First-principles data

According to r²SCAN+D3(BJ)-ATM, C13H10N4S5 [C2] has a ΔEf of 0.09 eV atom⁻¹.
At the HSE06 hybrid DFT level, Li5BiO5 [C2/m] shows a volume per atom of 10.4 Å3/atom. In the lab, Li5BiO5 (Cm) shows a volume of 10.52 Å³/atom (diffraction).
According to r²SCAN+rVV10, TaCo4Al5 [P4/mmm] ((001) in-plane biaxial strain of +1%) has a density of states N(E) averaged over approximately EF ± 0.2 eV of 0.438 states/eV per atom, a ΔE vs. the undeformed cell of 2.702 meV atom⁻¹ and an average in-plane stress (σxx + σyy)/2 (tensile > 0) of 3.307 GPa.
At the DFT (PBEsol) level, inverse Heusler Fe2CoGe shows a volume per atom of 11.2 Å3/atom.
According to r2SCAN meta-GGA, SrSnO3 [Imma] ((100) in-plane biaxial strain of +1%) (remark: doubtful) has a hole effective mass (harmonic mean over directions) of 1.661 m_0.
According to DFT (PBEsol), alpha-cristobalite GeO2 [P41212] (+1.6% biaxial strain in the (100) plane) has an effective mass of electrons of 0.46 m_0.
At the rMS-RPBEl level, HfSn2TiS8 [C2/m] shows a volume per atom of 23.6 Å3/atom.
At the MS-B86bl level, Hf3W2Se9Te [P3m1] (remark: doubtful: it includes the strain energy of another functional's geometry) shows a ΔEf of -0.76 eV atom⁻¹.
According to EAM (force field), FePt2Pd6 [C2/m] (remark: without LO-TO splitting) has an ω_max(Γ) of 219 1/cm.
At the DFT (PBEsol) level, GaAlSTeSe [P1] (-1.5% biaxial strain in the (100) plane, other dimensions held) shows a hole effective mass (harmonic mean over directions) of 0.462 m_0, an optical transition energy (median) of 4.778 eV, a ΔE vs. the undeformed cell of 3.433 meV atom⁻¹ and an average in-plane stress (σxx + σyy)/2 (tensile > 0) of -1.296 GPa.
According to DFT (PBEsol), Ba2CuWO6 [I4/mmm] has a density of states N(E) averaged over approximately EF ± 0.2 eV of 0.139 states/eV per atom, a spin polarisation near the Fermi level of -16.71 % and a largest atomic spin magnetic moment of 0.549 μ_B.
According to HSE06+BSE, SrCaY4O8 [F-43m] ((001) in-plane biaxial strain of -0.8%) has a RI at 589 nm (incl. excitons) of 1.986.
At the r2SCAN meta-GGA level, MnCo4Pt [P2/m] (+4.5% strain along the [100] axis, no transverse cell relaxation) shows a calculated bandgap energy of 0.00 eV.
At the SevenNet-0 (machine-learned potential) level, Y6ScInN8 [C2/m] shows a volume per atom of 14.2 Å3/atom.
According to HSE06 hybrid DFT, Ca5PdAg4 [P4/mmm] (-0.5% uniaxial strain along [100]) has a density of states N(E) averaged over approximately EF ± 0.2 eV of 0.467 states/eV per atom, a ΔE vs. the undeformed cell of 0.112 meV atom⁻¹ and a uniaxial stress (+ tensile, − compressive) of -0.243 GPa.
At the rev-vdW-DF2 level, Hf2TiSe4Te2 [Cm] shows a ΔEf of -1.10 eV atom⁻¹.
At the r2SCAN meta-GGA level, Mg3CdZn2Se6 [Cm] shows a volume per atom of 25.4 Å3/atom.
At the r²SCAN+D3(BJ) level, C2N2S2Se [Pnma] ((001) in-plane biaxial strain of +3.6%) shows a volume per atom of 19.9 Å3/atom. As measured, unstrained C2N2S2Se (Pnma) has a volume of 20.37 Å³/atom (diffraction).
At the rev-vdW-DF2 level, H4CuO2Cl2 [Pmna] (remark: doubtful) shows an effective mass of electrons of 2.87 m_0.
At the HSE06 hybrid DFT level, Au6PbBi [Pmm2] shows a calculated bandgap energy of 0.00 eV.
According to PET-OMat-S (machine-learned potential), Nb10Si6C [P-31m] has a Voigt–Reuss–Hill shear modulus of 105.6 GPa, a VRH Young's modulus of 266.6 GPa, an elastic modulus C11 of 358.6 GPa, an elastic modulus C12 of 132.4 GPa, an elastic modulus C13 of 98.81 GPa and an elastic modulus C33 of 312.5 GPa.
According to DFT (PBEsol), MgHg3SSe3 [P3m1] has a volume per atom of 27.4 Å3/atom.
At the PET-OMat-S+D3(BJ) (machine-learned potential) level, InSeCl [P3m1] shows a volume per atom of 26.4 Å3/atom.
At the optPBE-vdW level, GdPd2Si2 [I4/mmm] (-3% uniaxial strain parallel to [001]) shows a volume per atom of 17.6 Å3/atom.
At the MACE-MPA-0 (machine-learned potential) level, Ir3Rh3Al2 [Pmmm] shows an incompressibility of 251 GPa.
At the DFT (PBEsol) level, Mg2Hg3Zn2S7 [R3m] shows a ΔEf of -0.68 eV atom⁻¹.
According to DFT (PBEsol), PrSeCl [P4/nmm] (remark: without LO-TO splitting) has an ω_max(Γ) of 276 1/cm.
At the r2SCAN meta-GGA level, Ba3SrNi2As2O12 [P-4m2] (remark: doubtful: a missing or small moment may come from starting with too little spin, or none) shows a density of states N(E) averaged over approximately EF ± 0.4 eV of 0.336 states/eV per atom.
According to r2SCAN meta-GGA, Ti8AgPdZn2 [I4/mmm] has a volume per atom of 16.3 Å3/atom.
At the r2SCAN meta-GGA level, VW3 [Immm] ((010) in-plane biaxial strain of -1.6%) shows a lattice constant a of 3.080 angstrom, a unit cell dimension b of 4.491 angstrom, a c-axis length of 8.679 angstrom, a D_calc of 16.66 g/cm^3, an average distance from each atom to its closest neighbor of 2.654 angstrom and a min. V–1NN distance of 2.647 angstrom.
According to r2SCAN meta-GGA, AlIn2GaP3Sb [Pm] (-0.8% biaxial strain in the (001) plane) has a ΔE vs. the undeformed cell of 1.527 meV atom⁻¹ and an average in-plane stress (σxx + σyy)/2 (tensile > 0) of -1.235 GPa.
At the TASK level, InAl5SbAs5 [P3m1] shows a calculated bandgap energy of 1.72 eV.